DFT results

intermetallic BaCa2Mg3 (#123) was studied in r2SCAN meta-GGA, where its average volume per atom equals 34.6 Å^3/atom. intermetallic La2RuPt (#123) was studied in r2SCAN meta-GGA, where its average volume per atom equals 23.4 Å^3/atom. Co2FePaO6 (R3) was studied in r2SCAN+U, where its average volume per atom equals 11.7 Å^3/atom. Within r2SCAN meta-GGA, Ti3VGa2N2 (P3m1) is found to have an average volume per atom of 12.6 Å^3/atom. Within r2SCAN+rVV10, Ca6GaSb2 (P-62m) is found to have an average volume per atom of 30.5 Å^3/atom. intermetallic CaCu3Zn2 (#63) was studied in r2SCAN meta-GGA, where its average volume per atom equals 16.4 Å^3/atom. NiPt4Al (Cmmm) was studied in r2SCAN meta-GGA, where its average volume per atom equals 14.2 Å^3/atom. Zr5Ge4 (P63/mcm) was studied in r2SCAN meta-GGA, where its average volume per atom equals 19.1 Å^3/atom. Within r2SCAN meta-GGA, intermetallic BaAuZnGa2 (#119) is found to have an average volume per atom of 22.5 Å^3/atom. Within r2SCAN meta-GGA, lanthanum germanide (La3Ge4) (#71) is found to have an average volume per atom of 25.7 Å^3/atom. hafnium tantalum aluminum carbide (HfTaAlC) (#187) was studied in r2SCAN meta-GGA, where its average volume per atom equals 15.2 Å^3/atom. Experiment gives DyAu2Si2 (I4/mmm) a volume of 18.06 Å³/atom (diffraction). dysprosium gold silicide (DyAu2Si2) (#139) was studied in r2SCAN meta-GGA, where its average volume per atom equals 18.3 Å^3/atom. Rb2SbF5 (Cmcm) was studied in r2SCAN meta-GGA, where its average volume per atom equals 18.6 Å^3/atom. yttrium iridium boride (YIrB4) (#55) was studied in r2SCAN meta-GGA, where its average volume per atom equals 10.2 Å^3/atom. HgPu2O2 (I4/mmm) was studied in r2SCAN meta-GGA, where its average volume per atom equals 19.9 Å^3/atom. cesium lutetium copper selenide (CsLuCuSe3) (#11) was studied in r2SCAN+rVV10, where its average volume per atom equals 28.9 Å^3/atom. Within r2SCAN meta-GGA, intermetallic CrRu2Zn2 (#139) is found to have an average volume per atom of 13.3 Å^3/atom. Pd3Pt12Cu (P4/mmm) was studied in r2SCAN meta-GGA, where its average volume per atom equals 15.0 Å^3/atom. Y2Pd (I4/mmm) was studied in r2SCAN meta-GGA, where its average volume per atom equals 25.3 Å^3/atom. intermetallic Y2Fe2Co15 (#166) was studied in r2SCAN meta-GGA, where its average volume per atom equals 12.7 Å^3/atom. Within r2SCAN+rVV10, thallium strontium bromide (TlSrBr3) (#11) is found to have an average volume per atom of 36.3 Å^3/atom. intermetallic TaVRu (#107) was studied in r2SCAN meta-GGA, where its average volume per atom equals 14.9 Å^3/atom. Cs2SrPuCl6 (Pmmn) was studied in r2SCAN+U, where its average volume per atom equals 36.5 Å^3/atom. Within r2SCAN+U, Mo3 O16 P4 (#14) is found to have an average volume per atom of 13.2 Å^3/atom. Within r2SCAN meta-GGA, sodium manganese chromium selenide (Na3Mn2CrSe6) (#12) is found to have an average volume per atom of 21.2 Å^3/atom. calcium nickel germanide (Ca2NiGe) (#160) was studied in r2SCAN+rVV10, where its average volume per atom equals 26.9 Å^3/atom. Within r2SCAN meta-GGA, intermetallic MgCoAl4 (#51) is found to have an average volume per atom of 16.0 Å^3/atom. Within r2SCAN meta-GGA, intermetallic Ba2RhPtGa6 (#166) is found to have an average volume per atom of 22.2 Å^3/atom. Within r2SCAN meta-GGA, NaTbF4 (I41/amd) is found to have an average volume per atom of 13.1 Å^3/atom. KTl2MgF5 (Immm) was studied in r2SCAN meta-GGA, where its average volume per atom equals 17.2 Å^3/atom. Within r2SCAN meta-GGA, intermetallic Ba3In3Ga8 (#71) is found to have an average volume per atom of 24.8 Å^3/atom. As measured, PrIr3B2 (P6/mmm) has a volume of 13.60 Å³/atom (diffraction). praseodymium iridium boride (PrIr3B2) (#191) was studied in r2SCAN meta-GGA, where its average volume per atom equals 13.8 Å^3/atom.